Calculations on the neutral point defect Ti<sub>Sn</sub> in Nb1 Sn1 Ti2 in Fm-3m (relative to the pure elements, supercell of 32 atoms) with DFT-HSE06 (remark: doubtful: it includes the strain energy of another functional's geometry) yield a defect formation enthalpy ΔH<sub>f</sub> of 1.57 eV.
With DFT-PBEsol, we obtain for the neutral point defect Sn<sub>Se</sub> (next to 2 Ge and 1 Sn) in a sheet of Ge6 Se8 Sn1 (30-atom simulation cell) a distance between the outermost atomic planes of 3.550 Å, a mean radial shift ⟨Δr⟩ of the defect's first neighbours (negative if inward) of 0.192 Å and a maximum atomic displacement in the host lattice of 0.731 Å.
Calculations on Co3 Cu2 Ni1 Pt2 Ru8 in I4mm with DFT-PBEsol yield an atomic volume of 12.6 Å3/atom.
With r2SCAN+D3(BJ)-ATM, we obtain for the point defect Si<sub>Mg</sub> in wolframite-type magnesium molybdate (doped with 25% silicon) a M<sub>tot</sub> per cell of 2 μB and a largest single-site spin moment (m<sub>max</sub>) of 0.502 μB.
Calculations on Mo1 Rh8 Ta1 in Cmmm with HISS yield an atomic volume of 14.0 Å3/atom.
Calculations on a (100)-oriented Ni2 Sb2 Sr1 surface in P4/nmm (8.9 Å thick film) with DFT-PBEsol yield a calculated energy band gap of 0.00 eV.
Calculations on a (100)-oriented O5 Ta1 V1 surface in P4/n (6.8 Å thick film) with DFT-PBEsol yield a mean NN distance of 1.747 Å, a z<sub>max</sub> − z<sub>min</sub> of the slab's atomic positions of 6.484 Å and a minimum atomic pair distance r<sub>min</sub> of 1.575 Å.
Calculations on Ge1 Hg1 K2 Se4 in I-42m with vdW-DF3-opt1 (remark: doubtful) yield a hole eff. mass (directional harmonic avg.) of 1.103 m₀.
With DFT-PBEsol, we obtain for Bi2 Cu1 Y1 in P4/nmm (remark: doubtful) a mean density of states in a window of roughly ±0.2 eV centred on E<sub>F</sub> of 0.330 states/eV per atom.
Calculations on a (110)-oriented Co5 Mn3 Ni2 surface in P4/mmm (6.9 Å thick film) with BEEF-vdW (remark: not the ground state) yield a net magnetic moment μ of 2.04 μB per atom.
With SevenNet-l3i5 (machine-learned potential), we obtain for the neutral point defect V<sub>O</sub> (next to 1 Pb and 1 Ta) in K3 O9 Pb1 Ta2 in P-3m1 (relative to the pure elements, supercell of 30 atoms) a defect formation enthalpy ΔH<sub>f</sub> of 0.14 eV.
Measurements on undoped Mo3 O8 Zn2 (polar hexagonal A2Mo3O8 (kamiokite type), P63mc) find a band gap of 1.75 eV (single crystal, optical transmittance). With AM05, we obtain for the point defect As<sub>O</sub> (next to 2 Mo and 1 Zn) in Mo3 O8 Zn2 in P6<sub>3</sub>mc (substituted fraction x = 1/16) (remark: doubtful: the cells may differ in a second way, such as a distortion that only some of them made, so their differences needn't come from the stated change) a calculated maximum gap around the Fermi energy of 0.236 eV.
Calculations on Cu1 Ga1 Sr2 in R3m with DFT-PBEsol yield a min. optical phonon freq. at Γ (imag. as negative) of 72.88 cm^-1.
Calculations on Y substituting for Cr in Cr in Im-3m (1 in 32) with OFR2 yield a substitutional energy of 3.78 eV.
Calculations on a (001)-oriented ordered Mg<sub>0.5</sub>Zn<sub>0.5</sub>SiO<sub>3</sub> surface in C2/c (5.0 Å thick film) with r2SCAN+D3(BJ) yield an electron affinity χ of 2.58 eV.
With DFT-PBEsol, we obtain for the point defect Pd<sub>Ir</sub> (site 4 of 4) in Ir8 Ni2 V1 in P-1 (substituted fraction x = 1/24) a substitutional energy of 0.40 eV.
With DFT-r2SCAN, we obtain for a (11-20)-oriented ordered Cd<sub>0.6</sub>Zn<sub>0.4</sub>S<sub>0.4</sub>Te<sub>0.6</sub> surface in R3m (4.3 Å thick film) an electron affinity χ of 3.24 eV.
Calculations on Bi substituting for Ge in Mg4Ir2GeSi in P-6m2 (1 in 4) with DFT-r2SCAN yield an a of 4.277 Å, a cell length c of 8.745 Å, an avg. dopant–NN distance (3 neighbors) of 2.605 Å and an atomic volume change ΔΩ/Ω<sub>0</sub> of 2.229 %.
With DFT-r2SCAN, we obtain for ordered Sc<sub>0.25</sub>Ga<sub>0.25</sub>In<sub>0.5</sub>N in Pm a static dielectric constant κ of 11.9.
Calculations on a (11-20)-oriented C1 Hf1 N1 Zr1 surface in P3m1 (8.0 Å thick film) with HSEsol (remark: doubtful: it includes the strain energy of another functional's geometry) yield a surface energy σ of 3.18 J/m2.
With SCAN, we obtain for Ac1 La1 S4 in Cm a CBM effective mass of 0.61 m₀.
With SevenNet-l3i5 (machine-learned potential), we obtain for the point defect P<sub>Se</sub> in ordered Mg<sub>0.25</sub>Zn<sub>0.75</sub>Se in P-43m (substituted fraction x = 1/16) a substitutional energy of 1.52 eV.
Calculations on a (110)-oriented Ba3 La1 S4 surface in P2/c (11.1 Å thick film) with DFT-r2SCAN yield a surface energy σ of 0.62 J/m2.
Calculations on a neutral Sc-on-Ca antisite in CaScSb in P4/nmm (24-atom cell, from the pure elements) with PET-MAD-S 1.6 (machine-learned potential) yield a defect formation enthalpy ΔH<sub>f</sub> of 0.48 eV.
Calculations on the (001) surface of NbSn2 in I4/mmm (13.9 Å film) with DFT-HSE06 (remark: doubtful: it includes the strain energy of another functional's geometry) yield a surface energy σ of 1.14 J/m2.
Calculations on a neutral H interstitial in Co5Pt7 in Cm (36-atom cell, Pt-rich) with MACE-MPA-0 (machine-learned potential) yield a defect formation enthalpy ΔH<sub>f</sub> of 0.38 eV.
Calculations on a (10-10)-oriented As2 La1 Li3 surface in P-3m1 (18.7 Å thick film) with DFT (LDA) yield a VBM depth below vacuum of 4.17 eV.
Calculations on a neutral Ag vacancy in Ca3PdAg2 in P4/mmm (24-atom cell, from the pure elements) with LAK (remark: doubtful: it includes the strain energy of another functional's geometry) yield a defect formation enthalpy ΔH<sub>f</sub> of 0.61 eV.
With DFT-HSE06, we obtain for Br3 I1 Na1 in P-1 (remark: doubtful: it includes the strain energy of another functional's geometry) an E<sub>form</sub> of -0.75 eV atom⁻¹.
With DFT-PBEsol, we obtain for the neutral point defect W<sub>Ti</sub> in O8 Ti2 V1 W1 in Cmmm (relative to the pure elements, supercell of 24 atoms) (remark: not the ground state; doubtful) a defect formation enthalpy ΔH<sub>f</sub> of 3.58 eV.
Calculations on Nb1 Sb1 Ti1 in I4mm with DFT-HSE06 yield a calculated energy band gap of 0.00 eV.
Calculations on Co4 Ni2 Pd1 Pt5 in Imm2 with DFT-r2SCAN (remark: doubtful: the run may have ended in a false, metastable or unconverged electronic or spin state) yield an average nearest-neighbor distance around Co (CN = 12) of 2.660 Å.